compound  symmetry  functional  result  experiment
La2TiO5  P2_1/c  HSE06  calculated direct band gap 5.39 eV; crystallographic density Dx 5.40 g/cm3; energy relative to competing phases 39 meV per atom  La2TiO5 (Pnma): density 5500 kg/m³, or 5.5 g/cm³
cubic Y2O3  Ia-3  r2SCAN  calculated direct band gap 4.70 eV  optical gap 5.61 eV (polycrystal, Tauc analysis of the UV absorption edge)